Simulation summary

DFT-PBEsol predicts that NaIn [Fd-3m] (-1.2% biaxial strain in the (001) plane) has a volume of 24 Å^3/atom. Experimentally, unstrained NaIn (Fd-3m) has a volume of 24.63 Å³/atom (diffraction). LDA (VWN) gives CrB-type NiB (+1% biaxial strain in the (001) plane) a density of electronic states g(E) within roughly 0.2 eV on either side of the Fermi level of 0.290 states/eV per atom and a mean carrier speed at the Fermi energy of 4.478 10⁵ m/s.